Simulation summary

- CNbSiW (Pmm2): r2SCAN meta-GGA V/N 13.7 Å3/atom
- Al$_{2}$PSb (P4/mmm), at 1.5 GPa: r²SCAN+D3(BJ) V/N 19.3 Å3/atom
- BaPbO2 (Pma2): MACE-MPA-0 (machine-learned potential) V/N 21.0 Å3/atom
- Co$_{9}$MoTaTi (P4mm): MACE-MPA-0 (machine-learned potential) V/N 11.9 Å3/atom
- IrCo3Si4 (R3), -1% uniaxial strain along [0001]: GFN1-xTB (tight binding) V/N 12.3 Å3/atom
- O$_{6}$Pb$_{2}$TiZr (Pmm2), +0.5% biaxial strain parallel to (010): DFT (PBE) V/N 14.4 Å3/atom
- Be7Nb3Ni4 (Cmcm): DFT (PBE) V/N 10.9 Å3/atom
- AlO$_{3}$Sc (R3c), +3% biaxial strain parallel to (0001): DFT (PBE) V/N 10.4 Å3/atom; vs observed: unstrained AlO3Sc (Pnma): volume 9.30 Å³/atom (293 K, diffraction)
- As$_{4}$In$_{2}$N$_{3}$Sb$_{3}$ (P3m1): r²SCAN+rVV10 V/N 20.8 Å3/atom
- infinite-layer CaCuO$_{2}$: PW91 V/N 12.0 Å3/atom
- Co$_{2}$CuGaO$_{4}$ (C2/m), +0.8% biaxial strain parallel to (100): PET-MAD-S 1.6 (machine-learned potential) V/N 10.2 Å3/atom
- Mo$_{2}$NbReS$_{8}$ (P-6m2), -1.6% biaxial strain parallel to (0001): PBE+D3(BJ) V/N 17.1 Å3/atom